Calculated properties

When TlIn3ZrTe4 (P-1) is calculated with PBEsol, the mean atomic volume is 30.1 Å³ per atom.

We ran PBEsol on V2Mo (I4/mmm) and found that its mean atomic volume is 13.6 Å³ per atom.

As measured, HGaO2 (Pnma) has a volume of 8.19 Å³/atom (diffraction). When alpha-HGaO2 is calculated with HSE06, the mean atomic volume is 8.2 Å³ per atom.

When Mg2La2Sb2O (I4/mmm) is calculated with HSE06, the mean atomic volume is 23.2 Å³ per atom.